Sc5Sb4Se (Immm, orthorhombic) by MACE-MPA-0 (machine-learned potential) (remark: without LO-TO splitting) -> highest phonon wavenumber at q = 0 (without LO–TO splitting) 217 cm⁻¹
Ni3Pt4IrSi4 (Pm, monoclinic) by SevenNet-0 (machine-learned potential) (remark: without LO-TO splitting) -> highest phonon wavenumber at q = 0 (without LO–TO splitting) 382 cm⁻¹
Ag4RhSc5 (P4/mmm, tetragonal) by PET-OMAD-S (machine-learned potential) (remark: without LO-TO splitting) -> highest phonon wavenumber at q = 0 (without LO–TO splitting) 253 cm⁻¹
Cd4Al2Sr3 (C2/m, monoclinic) by DFT-PBEsol (remark: without LO-TO splitting) -> highest phonon wavenumber at q = 0 (without LO–TO splitting) 243 cm⁻¹
BiAg4 (C2/m, monoclinic) by DFT-HSE06 (remark: without LO-TO splitting) -> highest phonon wavenumber at q = 0 (without LO–TO splitting) 120 cm⁻¹
SnZr2B (R-3m, rhombohedral) by MACE-MPA-0 (machine-learned potential) (remark: without LO-TO splitting) -> highest phonon wavenumber at q = 0 (without LO–TO splitting) 435 cm⁻¹
rock-salt chromium monocarbide, (001)-plane biaxial strain: -3% by MACE-MPA-0 (machine-learned potential) (remark: without LO-TO splitting) -> highest phonon wavenumber at q = 0 (without LO–TO splitting) 413 cm⁻¹
InB4N3P2 (R3m, rhombohedral) by PET-MAD-S 1.6 (machine-learned potential) (remark: without LO-TO splitting) -> highest phonon wavenumber at q = 0 (without LO–TO splitting) 1137 cm⁻¹
ordered Ge0.5Si0.5O2 (F-43m, cubic) by DFT-r2SCAN (remark: without LO-TO splitting) -> highest phonon wavenumber at q = 0 (without LO–TO splitting) 1172 cm⁻¹
nickel trialuminide (Pmmm, orthorhombic), (001)-plane biaxial strain: -1.6% by PET-OMAD-S (machine-learned potential) (remark: without LO-TO splitting) -> highest phonon wavenumber at q = 0 (without LO–TO splitting) 388 cm⁻¹
Ir2ZrSi2 (I4/mmm, tetragonal) by SevenNet-l3i5 (machine-learned potential) (remark: without LO-TO splitting) -> highest phonon wavenumber at q = 0 (without LO–TO splitting) 524 cm⁻¹
Sc5PdGa4 (P4/mmm) by DFT-r2SCAN (remark: without LO-TO splitting) -> highest phonon wavenumber at q = 0 (without LO–TO splitting) 260 cm⁻¹
sodium hexafluorostannate(IV) (P-31m, trigonal) by DFT-PBEsol (remark: without LO-TO splitting) -> highest phonon wavenumber at q = 0 (without LO–TO splitting) 551 cm⁻¹
ordered In1.5Al1.5NAs2 (P3m1, trigonal) by MACE-MPA-0 (machine-learned potential) (remark: without LO-TO splitting) -> highest phonon wavenumber at q = 0 (without LO–TO splitting) 675 cm⁻¹
ordered Y2AgIn0.5Ga0.5 (R-3m, rhombohedral) by PET-OMat-S (machine-learned potential) (remark: without LO-TO splitting) -> highest phonon wavenumber at q = 0 (without LO–TO splitting) 150 cm⁻¹
CoPt7 (Fm-3m) by MEAM (force field) (remark: without LO-TO splitting) -> highest phonon wavenumber at q = 0 (without LO–TO splitting) 198 cm⁻¹
ordered Cd0.5Hg0.5S0.25Se0.75 (P3m1, trigonal) by Stillinger-Weber (force field) (remark: without LO-TO splitting) -> highest phonon wavenumber at q = 0 (without LO–TO splitting) 353 cm⁻¹
PtTlF3 (Pm-3m, cubic) by BLYP (remark: without LO-TO splitting) -> highest phonon wavenumber at q = 0 (without LO–TO splitting) 364 cm⁻¹
Rh5Zr (Cmmm, orthorhombic) by MACE-MPA-0 (machine-learned potential) (remark: without LO-TO splitting) -> highest phonon wavenumber at q = 0 (without LO–TO splitting) 195 cm⁻¹
ordered LiSn0.5Ge0.5Se2 (I-42m, tetragonal) by PET-OMat-S (machine-learned potential) (remark: without LO-TO splitting) -> highest phonon wavenumber at q = 0 (without LO–TO splitting) 354 cm⁻¹
BiCuCo (F-43m, cubic) by PET-OMat-S (machine-learned potential) (remark: without LO-TO splitting) -> highest phonon wavenumber at q = 0 (without LO–TO splitting) 177 cm⁻¹
AlPt2Lu (Fm-3m, cubic) by DFT-HSE06 (remark: without LO-TO splitting) -> highest phonon wavenumber at q = 0 (without LO–TO splitting) 206 cm⁻¹
ordered CaZn2S2.5Te0.5 (P3, trigonal) by PET-OMAD-S (machine-learned potential) (remark: without LO-TO splitting) -> highest phonon wavenumber at q = 0 (without LO–TO splitting) 344 cm⁻¹
Li4CoY5 (P4/mmm, tetragonal) by PET-OMat-S (machine-learned potential) (remark: without LO-TO splitting) -> highest phonon wavenumber at q = 0 (without LO–TO splitting) 334 cm⁻¹
NaAg3HfS4 (P-43m) by DFT-r2SCAN (remark: without LO-TO splitting) -> highest phonon wavenumber at q = 0 (without LO–TO splitting) 369 cm⁻¹
V2SiAs2S2 (P-6m2) by PET-MAD-S 1.6 (machine-learned potential) (remark: without LO-TO splitting) -> highest phonon wavenumber at q = 0 (without LO–TO splitting) 641 cm⁻¹
LaAuO3 (Ama2) by DFT-PBEsol (remark: without LO-TO splitting) -> highest phonon wavenumber at q = 0 (without LO–TO splitting) 646 cm⁻¹
TiAu3 (Pm-3m) by DFT-PBEsol (remark: without LO-TO splitting) -> highest phonon wavenumber at q = 0 (without LO–TO splitting) 165 cm⁻¹
AgSr2O2Cl (R-3m, rhombohedral) by DFT-PBEsol (remark: without LO-TO splitting) -> highest phonon wavenumber at q = 0 (without LO–TO splitting) 548 cm⁻¹
Si (C2/m) by DFT-HSE06 (remark: without LO-TO splitting) -> highest phonon wavenumber at q = 0 (without LO–TO splitting) 552 cm⁻¹ [measured: Si (Fd-3m): highest zone-centre phonon = 520.9 cm⁻¹ (Raman)]
K6SrF8 (R-3, rhombohedral) by PET-MAD-S 1.6 (machine-learned potential) (remark: without LO-TO splitting) -> highest phonon wavenumber at q = 0 (without LO–TO splitting) 313 cm⁻¹
rock-salt lutetium monobismuthide, under uniaxial strain of -1% in the [001] direction by DFT-PBEsol (remark: without LO-TO splitting) -> highest phonon wavenumber at q = 0 (without LO–TO splitting) 129 cm⁻¹